| Formula | Symmetry | System | measured | Theory | Remark | Result |
|---|---|---|---|---|---|---|
| Na4TlVO4 | Pmmn, no. 59 | - | - | PBE+U | - | formation energy per atom -1.67 eV per atom |
| tin disulfide (SnS2) | - | isolated sheet, both in-plane lattice constants changed by +4% | - | PBEsol | - | theoretical E_gap 1.60 eV |
| PbSiGe2 | P-4m2, no. 115 | under uniaxial strain of -1.2% in the [100] direction | - | PBEsol | - | theoretical E_gap 0.00 eV |
| Ba2ZrMnO6 | P4/mmm, no. 123 | - | - | r2SCAN+rVV10 | not the ground state | maximum atom-resolved spin moment 2.516 Bohr magnetons |
| HgZnTe2 | P-4m2, no. 115 | - | - | PBE | - | ρ_calc 6.550 g/cm^3; mean NN distance 2.741 angstrom; cell parameter a 4.524 angstrom; c-axis lattice parameter 6.456 angstrom; mean distance d_avg of the 4 nearest atoms from the Hg site 2.862 angstrom |
| In2AlP2As | Imm2 | - | - | PBE | - | formation energy per atom -0.36 eV per atom |
| ZrTiSe4 | P2/m, no. 10 | +1% biaxial strain parallel to (100), zero out-of-plane strain | - | LDA | doubtful | electronic density of states near the Fermi level (within about 0.2 eV) 0.213 states/eV per atom |
| Sn2AsI | R-3m | at 3 GPa | - | vdW-DF-cx | - | electronic density of states near the Fermi level (within about 0.2 eV) 0.140 states/eV per atom |
| AuAg | Pm-3m | - | Ag0.5Au0.5 (alloy, Fm-3m): formation enthalpy = -0.95 kcal/mol (solid solution) | MS2 | - | formation energy per atom -0.01 eV per atom |
| SrCaCo2O5 | Pmmm, no. 47 | - | - | PBE | - | electronic density of states near the Fermi level (within about 0.2 eV) 0.632 states/eV per atom; spin polarisation of the electronic states near the Fermi level -84.80 %; maximum atom-resolved spin moment 2.112 Bohr magnetons |
| K2AgF3 | P-3m1, no. 164 | - | - | SevenNet-0 (machine-learned potential) | - | volume per atom 18.5 Å³ per atom |
| CrMn3O8 | C2/m, no. 12 | under uniaxial strain of +0.8% in the [001] direction | - | PBE | - | electronic density of states near the Fermi level (within about 0.4 eV) 0.292 states/eV per atom; spin polarisation of the electronic states near the Fermi level -44.60 %; maximum atom-resolved spin moment 2.529 Bohr magnetons; strain energy 0.170 meV/atom; uniaxial stress (+ tensile, − compressive) 0.759 GPa |
| gallium phosphide (GaP) | Fm-3m, no. 225 | in the InP lattice | unstrained GaP (F-43m): shear modulus = 55.3 GPa (isotropic average of measured elastic constants), Young's modulus = 140 GPa | GFN1-xTB (tight binding) | - | shear modulus (VRH average) 29.28 GPa; E_Hill 75.25 GPa; C11 97.42 GPa; C12 38.89 GPa; C44 29.28 GPa |
| Al2PAs | R3m, no. 160 | - | - | PBEsol | - | hole effective mass (harmonic mean over directions) 0.283 m0; shear modulus (VRH average) 42.49 GPa; E_Hill 108.1 GPa; C11 144.2 GPa; C12 51.24 GPa |
| lonsdaleite-type tin | - | - | - | GFN1-xTB (tight binding) | - | minimum optical phonon frequency ω_min at the Γ point (imaginary modes negative) 22.13 1/cm |
| PdNiSi2 | P4mm, no. 99 | at 1.5 GPa | - | PBE | - | electronic density of states near the Fermi level (within about 0.2 eV) 0.278 states/eV per atom; avg. Fermi velocity vF 6.419 10⁵ m/s |
| Ga4TeSe3 | P3m1, no. 156 | under uniaxial strain of +1.2% in the [11-20] direction | - | PBE+D3(BJ) | - | volume per atom 26.1 Å³ per atom |
| B1 lanthanum monoselenide | - | - | - | PBE | - | electronic density of states near the Fermi level (within about 0.2 eV) 0.634 states/eV per atom; avg. Fermi velocity vF 6.513 10⁵ m/s |
| CsPbClI2 | Pmmm | - | - | RPBE+D3 | - | theoretical minimum direct energy gap 2.380 eV |
| TiO2(B) | C2/m | -0.75% biaxial strain in the (100) plane | - | PBEsol | - | maximum first-shell Ti–neighbour separation r_max 2.131 angstrom; out-of-plane strain normal to (100) 0.787 % |
| Sn2SiGe3 | P3m1, no. 156 | (0001) in-plane biaxial strain of -1.5% | - | r²SCAN | - | cell parameter a 4.123 angstrom; c-axis lattice parameter 20.85 angstrom; ρ_calc 5.231 g/cm^3; mean NN distance 2.521 angstrom; shortest Sn–neighbor distance in the first coordination shell 2.555 angstrom; maximum first-shell Sn–neighbour separation r_max 2.666 angstrom |
| Li2NbSe2 | P-4m2, no. 115 | +2.4% biaxial strain parallel to (001), zero out-of-plane strain | - | rSCAN | - | electronic density of states near the Fermi level (within about 0.2 eV) 0.768 states/eV per atom; strain energy 7.176 meV/atom; half-trace of the in-plane stress tensor (compression negative) 2.256 GPa |
| Ga2AlN3 | P3m1, no. 156 | under uniaxial strain of +2.4% in the [0001] direction | - | PBEsol | without LO-TO splitting | highest-frequency Γ mode without LO–TO splitting 717 1/cm |
| Pd3Sn | P-6m2, no. 187 | +2.4% biaxial strain parallel to (0001), zero out-of-plane strain | - | PBE | doubtful | electronic density of states near the Fermi level (within about 0.2 eV) 0.826 states/eV per atom |
| Li2MgMn3O8 | R-3m, no. 166 | - | Li2MgMn3O8 (P4332): net moment = 0.643 μB/atom (roughly, at 1.8 K, by magnetisation measurements, on a polycrystal) | PBE | - | total magnetic moment per atom 0.64 μ_B/atom |
| AgNiCu2 | P4mm, no. 99 | - | - | SevenNet-l3i5 (machine-learned potential) | - | formation energy per atom 0.13 eV per atom |
| Ti3Mo5N8 | Pmm2 | - | - | r²SCAN | - | cell parameter a 2.863 angstrom; unit cell dimension b 11.17 angstrom; c-axis lattice parameter 4.944 angstrom; ρ_calc 7.725 g/cm^3; mean NN distance 2.145 angstrom; shortest Ti–neighbor distance in the first coordination shell 2.134 angstrom |
| Sn3Si3C4Ge2 | P3m1, no. 156 | - | - | rev-vdW-DF2 | - | theoretical E_gap 0.00 eV |
| cobalt monoboride (CoB) | Pnma, no. 62 | (001) in-plane biaxial strain of +1.6% | - | LDA | - | strain energy 6.414 meV/atom; half-trace of the in-plane stress tensor (compression negative) 8.420 GPa |
| Ge3SSeTe | Cm, no. 8 | under uniaxial strain of +1.6% in the [001] direction | - | PBE | - | strain energy 0.514 meV/atom; uniaxial stress (+ tensile, − compressive) 0.429 GPa |
| Mo2SSe3 | - | isolated sheet | - | LAK | doubtful | ionization potential (IP) 5.43 eV |
| cobalt chloride (CoCl2) | - | isolated sheet, +2% uniaxial strain along the shortest lattice vector | - | LDA (VWN)+U | - | maximum atom-resolved spin moment 2.664 Bohr magnetons |